Simulation summary

With HSE06 hybrid DFT, we obtain for HfSn2C3 (P3m1, No. 156) a calculated smallest direct gap of 2.286 eV and a hole mass (harmonic mean over directions) of 0.474 m_e. Calculations on ScMnAsO (P4/nmm) (+0.5% biaxial strain in the (001) plane) with PBEsol+SOC yield a density of states within about 0.2 eV of the Fermi level of 0.507 states/eV per atom, a largest spin moment on one atom of 1.974 μB and a largest orbital moment on one atom, in size of 0.032 μB. With r2SCAN meta-GGA, we obtain for ordered Mg0.5Zn0.5Se (Pmn2_1, No. 31) a volume of 25.3 Å³/atom. Calculations on Ba3MgO (Pm-3m, No. 221) (-2% isotropic strain within the (001) plane) with r2SCAN meta-GGA yield a density of 4.330 g/cm³, a mean distance to the nearest neighbour of 2.997 Å, a shortest distance from Ba to its first shell of neighbours of 2.741 Å, a longest distance from Ba to its first shell of neighbours of 2.886 Å and a strain normal to the (001) plane of 3.170 %. With r2SCAN meta-GGA, we obtain for SrNiIn3 (Fmm2, No. 42) a highest zone-centre vibration of the computed cell of 216.4 cm⁻¹. Calculations on Sn2PtSe6 (P-31m, No. 162) (-0.75% isotropic strain within the (0001) plane) with DFT-LDA (remark: without LO-TO splitting) yield a top optical phonon of 237 cm-1. Calculations on Ga2AlB3N2Sb4 (Cm) with GGA-PBEsol yield an energy of formation of 0.12 eV/atom. With r2SCAN meta-GGA, we obtain for CdS (I4/m) a volume of 30.3 Å³/atom. When CdS (F-43m) is measured, the volume is 24.81 Å³/atom (diffraction). Calculations on In2AlGaTe2Se2 (P1, No. 1) with HSE06 hybrid DFT yield an energy of formation of -0.53 eV/atom. With rSCAN, we obtain for Ta6AlSn (Pm-3, No. 200) (remark: doubtful: it includes the strain energy of another functional's geometry) an energy of formation of -0.09 eV/atom. Calculations on Zr2S2SeTe (P3m1, No. 156) with HSE06+D3(BJ) yield a lowest optical phonon at the zone centre (negative if imaginary) of 34.67 cm⁻¹. With PET-OMAD-S+D3(BJ) (machine-learned potential), we obtain for Al7As2Sb5 (R3m, No. 160) a volume of 26.4 Å³/atom.